crystal  symmetry  system  functional  remark  result  measured
D022 niobium trialuminide  -  +2% uniaxial strain along [110]  r²SCAN  without LO-TO splitting  maximum zone-center phonon frequency (no LO-TO splitting) 370 cm-1  -
Al1 As3 Ga2  P3m1  -  GGA-PBEsol  -  VRH shear modulus G 42.01 GPa; Hill-averaged Young's modulus 105.2 GPa; VRH Poisson's ratio 0.252; theoretical Vickers hardness (Hv, empirical model) 6.344 GPa; polycrystalline P-wave velocity 5.164 km s⁻¹  -
N1 Ti1 Zr1  P4/nmm  -  GGA-PBEsol  -  heat of formation -1.31 eV atom⁻¹  -
w-boron nitride  -  -2.4% biaxial strain in the (10-10) plane  GGA-PBE  -  energy relative to the unstrained structure 24.12 meV/atom; mean in-plane stress σ∥ (positive = tensile) -26.88 GPa  -
ferroelectric LN  R3c  at 16 GPa  PET-OMAD-S (machine-learned potential)  -  V/N 9.4 Å3/atom  LiNbO3 (R3c) at ambient pressure: volume = 10.63 Å³/atom (293 K, diffraction)
alpha-zirconium  -  -  PET-OMAD-S (machine-learned potential)  -  bulk modulus B0 88 GPa  bulk modulus = 94.9 GPa (hcp)
MgAl2O4 spinel  Fd-3m  at 4.5 GPa  rigid-ion Morse (force field)  -  V/N 9.2 Å3/atom  MgAl2O4 (Fd-3m) at ambient pressure: volume = 9.42 Å³/atom (diffraction)
Hf1 Ni1 Si1  F-43m  -  PET-OMAD-S (machine-learned potential)  without LO-TO splitting  maximum zone-center phonon frequency (no LO-TO splitting) 305 cm-1  -
Ga6 Y1  Pm-3m  -  GGA-PBEsol  -  V/N 28.5 Å3/atom  Ga6 Y1 (P4/nbm): volume = 19.07 Å³/atom (diffraction)
zinc silicon nitride (ZnSiN2)  P3m1  at 3 GPa  LDA  -  mh* (harmonic average over directions) 0.710 mₑ  -
B4 N3 P1  P-43m  -  GGA-PBE  -  static k value 8.5  -
gamma-cuprous iodide  -  -  PBEsol0  -  calculated energy gap 2.75 eV  band gap = 3.06 eV (sphalerite, 298 K)
Ag1 Al2 Cu1  R3m  -  GGA-PBEsol  -  C13 76.03 GPa; C33 210.8 GPa; C44 50.64 GPa; VRH Poisson's ratio 0.329; polycrystalline P-wave velocity 5.150 km s⁻¹; transverse wave speed cT in a polycrystalline solid 2.599 km s⁻¹  -
ZB indium(III) phosphide  -  -1% biaxial strain in the (111) plane  r²SCAN  -  me* 0.08 mₑ  unstrained InP (F-43m): electron mass = 0.077 m_e (conductivity)
tetragonal barium peroxide  I4/mmm  at 10 GPa  PBE+D3(BJ)  -  mh* (harmonic average over directions) 2.740 mₑ  -
zinc-blende gallium antimonide  F-43m  +3% uniaxial strain along [001]  GGA-PBEsol  -  Debye temperature derived from elastic moduli 251.8 K  unstrained GaSb (F-43m): Debye temperature = 266 K (referred to 0 K)
C1 N3 Zr4  Pm-3m  -  r²SCAN  -  λe-ph 0.643; electron mean free path at 300 K 5.981 nm  -
beta-cristobalite SiO2  I-42d  +1.5% biaxial strain in the (001) plane  non-SCC DFTB (tight binding)  -  energy relative to the unstrained structure 0.782 meV/atom; mean in-plane stress σ∥ (positive = tensile) 0.593 GPa  -
Al4 As3 P1  P-43m  -  PET-OMat-S+D3(BJ) (machine-learned potential)  -  polycrystalline P-wave velocity 6.190 km s⁻¹; transverse wave speed cT in a polycrystalline solid 3.465 km s⁻¹; Debye temperature derived from elastic moduli 409.1 K  -
Nb1 Ru2  I4/mmm  -  GGA-PBEsol  -  mean density of states in a window of roughly ±0.2 eV centred on EF 0.828 states/eV per atom; average vF 4.298 10⁵ m/s; VRH shear modulus G 74.59 GPa; Hill-averaged Young's modulus 204.7 GPa; C11 502.0 GPa; C12 118.2 GPa  -
half-Heusler TiNiGe  -  at 12 GPa  GGA-PBEsol  -  me* 0.83 mₑ  -
Au1 Ca1 Sb1  F-43m  on the lattice of CaAuBi  GGA-PBEsol  -  mean density of states in a window of roughly ±0.2 eV centred on EF 0.088 states/eV per atom  -
zinc gallate (ZnGa2O4)  Fd-3m  on the lattice of ZnAl2O4  GGA-PBEsol  -  mean distance to the closest neighbouring atom 1.912 Å; mean bond length between the Ga site and its 6 nearest neighbours 1.944 Å  -
B1 Ga1 P2  R3m  +3% biaxial strain in the (0001) plane  GW (G₀W₀@PBEsol)  -  calculated Eg (direct) 1.680 eV  -